1. Y₂Ge₂O₇ [#12]: CHGNet 0.3.0+D3(BJ) (machine-learned potential) average volume per atom 14.3 A^3/atom [lab value: Y2Ge2O7 (P43212): volume = 13.01 Å³/atom (295 K, diffraction)]
2. TiV₂Ru intermetallic [#216], 9 GPa: HISS average volume per atom 13.0 A^3/atom
3. LaZnAl₂Si (lanthanum zinc aluminum silicide) [#42]: optB88-vdW average volume per atom 19.6 A^3/atom
4. TiVC (titanium vanadium carbide) [#31]: r2SCAN meta-GGA average volume per atom 12.0 A^3/atom